r2SCAN+rVV10 run on MnO₆PdPt₂ in Cmmm (remark: not the ground state) finished: volume per atom = 11.2 Å³/atom
PET-OMat-S (machine-learned potential) run on B₃InP₂Sb₂ in C2 finished: volume per atom = 17.9 Å³/atom
HSE06+D3(BJ) run on CTe2 in Ibam finished: volume per atom = 29.8 Å³/atom
PET-OMAD-S (machine-learned potential) run on Ag₂Se₃Si in Cmc2₁ finished: volume per atom = 23.9 Å³/atom
DFT-r2SCAN run on Zr4Pt3NiGe4 in R3m finished: volume per atom = 18.9 Å³/atom
DFT-HSE06 run on GaAl2NP2 in P3m1, -1% biaxial strain in the (0001) plane finished: volume per atom = 16.6 Å³/atom
DFT-HSE06 run on TaRhAl in Imma finished: volume per atom = 15.0 Å³/atom
DFT-r2SCAN run on SZr₂ in P6₃/mmc finished: volume per atom = 20.4 Å³/atom
DFT (LDA) run on K2Sn2Se5S in P1 finished: volume per atom = 28.8 Å³/atom
MS-B86bl run on ScCoNi2B2 in Cccm finished: volume per atom = 10.3 Å³/atom
OFR2 run on L10 VIr in P4/mmm, -0.5% biaxial strain in the (100) plane finished: volume per atom = 13.4 Å³/atom [lab value: unstrained VIr (P4/mmm): volume 14.00 Å³/atom (diffraction)]
MS0 run on Cu2InGaTe4 in I-4, at 8 GPa finished: volume per atom = 25.2 Å³/atom
MACE-MPA-0 (machine-learned potential) run on RhCu2Al in I4/mmm finished: volume per atom = 13.1 Å³/atom
EAM (force field) run on B2 CuPd finished: volume per atom = 13.7 Å³/atom [lab value: volume 13.34 Å³/atom (diffraction)]
DFT-r2SCAN run on BaPbTi3O8 in Cm finished: volume per atom = 14.4 Å³/atom
LDA+U run on LiMgO₄V in Cmcm, under 2.5 GPa finished: volume per atom = 10.2 Å³/atom [lab value: LiMgO4V (Cmcm) at ambient pressure: volume 10.80 Å³/atom (293 K, diffraction)]
DFT-r2SCAN run on AgLiZr₄ in P4/mmm finished: volume per atom = 21.5 Å³/atom
MS-PBEl run on ordered In₀.₈Ga₀.₂N in Immm finished: volume per atom = 12.2 Å³/atom
DFT-PBEsol run on RhTi₄Zr in P4/mmm finished: volume per atom = 16.7 Å³/atom
r2SCAN+D3(BJ)-ATM run on SrCuSn in P63/mmc finished: volume per atom = 26.8 Å³/atom
PET-MAD-S 1.6 (machine-learned potential) run on FrAuSe in Cmcm (remark: doubtful: it relaxed to a cell whose proportions differ from the given one's by over 8%) finished: volume per atom = 38.9 Å³/atom
DFT-PBEsol run on Mg₃SSe₂ in Immm, under 5 GPa finished: volume per atom = 18.1 Å³/atom
DFT-r2SCAN run on Cu₂In₂Sr in I4/mmm finished: volume per atom = 22.0 Å³/atom
N12 run on Cd₂MgO₃ in P3̄m1, ε_biax = +1.5% in the (0001) plane finished: volume per atom = 11.9 Å³/atom